Calculations on LiIrTe2 (P-3m1) with DFT (r2SCAN) (remark: without LO-TO splitting) yield a highest optical phonon frequency at Γ of 250 cm^-1.

Calculations on Ir1 Nb2 Rh1 (P4/mmm, #123) with DFT (r2SCAN) yield an in-plane ρλ product of 5.778 10⁻¹⁶ Ω m² and a ρ × λ parallel to the c axis of 8.837 10⁻¹⁶ Ω m².

With DFT-PBEsol, we obtain for Cu2 Ge1 O4 (C2/c, #15) a highest spin magnetic moment among all atomic sites of 0.562 μB. Experimentally, Cu2 Ge1 O4 (I41/amd) has an ordered moment of 0.89 μB (for Cu, roughly, at 2 K, by neutron diffraction, on a powder).

Calculations on Ga2CS (I-42d) (-1.2% biaxial strain in the (100) plane) with DFT (LDA) yield a volume per atom of 15.5 Å3/atom.

Calculations on Al4 Cu1 In1 O8 (R3m, #160) with AM05 yield an electron band mass of 0.41 mₑ.

With revPBE0, we obtain for nickel cyanamide (NiCN2) (R-3m, #166) a net magnetization of 0.00 μB/atom.

Calculations on Au2HgSiSSe3 (Cm) with PET-OMAD-S (machine-learned potential) yield a ΔEf of -0.15 eV per atom.

With HSEsol, we obtain for Be1 Mn3 Te4 (Cm, #8) (remark: doubtful) an electron band mass of 0.55 mₑ.

Calculations on P1 Ru1 Se1 (P2_1/c, #14) (at 6 GPa) with DFT (r2SCAN) yield an a of 5.866 Å, a cell parameter along the b axis of 5.891 Å, a c-axis length of 5.952 Å, a ρ_calc of 7.361 g/cm^3, an average nearest-neighbor distance of 2.363 Å and a shortest Se nearest-neighbour distance of 2.363 Å. In the lab, P1 Ru1 Se1 (arsenopyrite type, P21/c) at ambient pressure shows a density of 7.14 g/cm³ (298 K, X-ray density).

With hybrid DFT (HSE06), we obtain for Ag1 Ti1 Zr4 (P4/mmm, #123) (remark: doubtful: it includes the strain energy of another functional's geometry) a ΔEf of 0.03 eV per atom.

Calculations on rubidium dichloroiodate (RbICl2) (R-3m, #166) with DFT (r2SCAN) (remark: without LO-TO splitting) yield a highest optical phonon frequency at Γ of 261 cm^-1.

Calculations on Cr5 Mo3 (P4/mmm, #123) with AM05 (remark: doubtful) yield an electronic density of states near the Fermi level (within about 0.2 eV) of 0.671 states/eV per atom.